Compound & Space group & Case & lab value & Functional & Result \\
\hline
La4P3Se & Pm-3m & - & - & PBEsol & mass per unit volume 5.641 g/cc; average nearest-neighbour interatomic distance 2.991 Å; unit-cell parameter a 5.983 Å; mean nearest-neighbour (NN) distance of selenium for a coordination number of 6 2.991 Å; mean nearest-neighbour (NN) distance of phosphorus for a coordination number of 6 2.991 Å \\
MgCN2 & R-3m & biaxially strained by -1.2% in the (0001) plane & - & GLLB-SC & hole effective mass (harmonic mean over directions) 1.520 m0 \\
InAlP2 & P3m1 & in the GaAlP2 lattice & Al0.5In0.5P (alloy, F-43m): smallest direct gap 2.69 eV (film, 5 K) & HSE06@PBE & theoretical lowest direct bandgap 2.777 eV \\
MgCdSe2 & R-3m & - & - & PBEsol & effective mass of electrons 0.23 m0 \\
InB3P4 & P-43m & - & - & PBE & V/N 15 Å^3/atom \\
hexagonal close-packed Y & - & biaxially strained by +1% in the (0001) plane & unstrained Y (P63/mmc): volume 33.01 Å³/atom (diffraction) & MEAM (force field) & V/N 34 Å^3/atom \\
HfTa3C4 & Pm-3m & - & - & PBEsol & compression modulus 324 GPa \\
wurtzite ZnTe & P63mc & -1.2% biaxial strain in the (0001) plane & unstrained ZnTe (F-43m): thermal conductivity 0.18 W/(cm K), or 18 W/(m K) (300 K, lattice part); unstrained ZnTe (cubic, F-43m): thermal conductivity 0.18 W/(cm K) (300 K) & PET-MAD-S 1.6 (machine-learned potential) & lattice thermal conductivity (κ_xx + κ_yy + κ_zz)/3 at room temperature 28.86 W/m·K; κ_L perpendicular to c at room temperature 28.69 W/m·K; lattice thermal conductivity in the c direction at room temperature 29.18 W/m·K; average lattice thermal conductivity of the isotopically pure crystal at room temperature 30.25 W/m·K \\
antiperovskite La3AlN & - & - & - & r2SCAN & electronic DOS in a window of about ±0.2 eV centered on the Fermi energy 0.443 states/eV per atom; polycrystalline shear modulus in the Voigt-Reuss-Hill approximation 45.46 GPa; VRH Young's modulus 111.9 GPa; elastic stiffness c11 137.2 GPa; elastic stiffness c12 35.08 GPa; elastic stiffness c44 42.09 GPa \\
LiGaGe & F-43m & - & - & PET-OMAD-S (machine-learned potential) & polycrystalline shear modulus in the Voigt-Reuss-Hill approximation 36.49 GPa; VRH Young's modulus 89.08 GPa; elastic stiffness c11 94.03 GPa; elastic stiffness c12 32.72 GPa; elastic stiffness c44 40.99 GPa; Poisson's ratio (Hill) 0.221 \\
rock-salt ScN & - & - & volume 10.94 Å³/atom (diffraction) & r2SCAN & V/N 11 Å^3/atom \\
hcp Cd & P63/mmc & uniaxially strained by +1.6% along [0001], zero transverse strain & - & PBEsol & electronic DOS in a window of about ±0.2 eV centered on the Fermi energy 0.216 states/eV per atom; mean magnitude of the group velocity on the Fermi surface 14.49 10⁵ m/s; intraband plasma frequency ω_p (isotropic average) 7.979 eV; ω_p (basal plane) 7.842 eV; c-axis unscreened plasma energy 8.246 eV; directionally averaged resistivity–mean free path product 12.09 10⁻¹⁶ Ω m² \\
RbCl & Pm-3m & - & bulk modulus 18.2 GPa (CsCl structure, high-pressure phase, equation-of-state fit extrapolated to zero pressure, high-pressure X-ray diffraction) & PBEsol & compression modulus 20 GPa \\
2H-AgGaO2 & P63/mmc & - & AgGaO2 (α, R-3m): band gap 2.4 eV & LDA (VWN) & theoretical energy gap 0.7 eV \\
MoP2 & P6/mmm & - & - & r2SCAN & mass per unit volume 6.315 g/cc; average nearest-neighbour interatomic distance 2.482 Å; unit-cell parameter a 4.059 Å; lattice parameter c 2.910 Å; average of the 3 shortest interatomic distances from the P site 2.343 Å \\
Ru3Ag & P4/mmm & - & - & PBEsol & Debye temperature Θ_D from the average sound velocity 426.8 K \\
rock-salt SrS & Fm-3m & - & - & PBEsol on HSE06 bands + SOC & orientation-averaged electron mobility at room temperature 55.69 cm² V⁻¹ s⁻¹ \\
Heusler ScPd2Al & Fm-3m & - & - & PBEsol & mass per unit volume 7.538 g/cc; average nearest-neighbour interatomic distance 2.731 Å; unit-cell parameter a 6.307 Å; average of the 8 shortest interatomic distances from the Sc site 2.731 Å \\
MgZnSSe & P3m1 & at 6 GPa & - & PBEsol & ΔV/V -8.067 % \\
PtRh & P-3m1 & - & - & PBE & electronic DOS in a window of about ±0.2 eV centered on the Fermi energy 1.784 states/eV per atom; mean magnitude of the group velocity on the Fermi surface 3.259 10⁵ m/s; intraband plasma frequency ω_p (isotropic average) 7.070 eV; ω_p (basal plane) 7.327 eV; c-axis unscreened plasma energy 6.527 eV; directionally averaged resistivity–mean free path product 4.684 10⁻¹⁶ Ω m² \\
RbKF2 & P4/mmm & - & - & PBE & aggregate shear-wave velocity V_S 2.187 km/s; Debye temperature Θ_D from the average sound velocity 258.8 K \\
ZnGeN2 & R-3m & biaxially strained by +1.2% in the (0001) plane & unstrained ZnGeN2 (orthorhombic, Pna21): band gap 3.3 eV & mBJ & theoretical energy gap 2.1 eV \\
zinc-blende GaP & F-43m & at 1 GPa & GaP (F-43m): electron mass 0.25 m_e (n-type, cyclotron mass, B along [100], pulsed-field cyclotron resonance) & RPBE+D3+SOC & effective mass of electrons 0.31 m0 \\
MoSeTe & R3m & - & - & PET-OMat-S+D3(BJ) (machine-learned potential) & enthalpy of formation -0.5 eV atom⁻¹ \\